| compound | symmetry | case | functional | result | measured |
|---|---|---|---|---|---|
| rhombohedral NiB4 | R-3m, #166 | under biaxial strain of -1.6% in the (0001) plane | r²SCAN | D(E) averaged from about 0.2 eV below to about 0.2 eV above E_F 0.150 states/eV per atom; energy difference ΔE with respect to the unstrained lattice 4.985 meV atom⁻¹; mean in-plane stress σ_∥ (positive = tensile) -7.040 GPa | - |
| hexagonal Hf2InN | P6_3/mmc, #194 | - | LDA (VWN) | D(E) averaged from about 0.2 eV below to about 0.2 eV above E_F 0.360 states/eV per atom | - |
| Ba2IrO4 | P2/m | - | PBEsol | D(E) averaged from about 0.2 eV below to about 0.2 eV above E_F 0.607 states/eV per atom; spin polarization near the Fermi level -41.03 %; G_VRH 37.19 GPa; modulus of elasticity (Hill average) 96.58 GPa; maximum atom-resolved spin moment 0.339 μ_B; Poisson's ratio (Voigt–Reuss–Hill average) 0.298 | Ba2IrO4 (I4/mmm): ordered moment 0.34 μB (for Ir, muon spin rotation) |
| YHf4Co5 | P4/mmm | - | PBEsol | D(E) averaged from about 0.2 eV below to about 0.2 eV above E_F 0.972 states/eV per atom | - |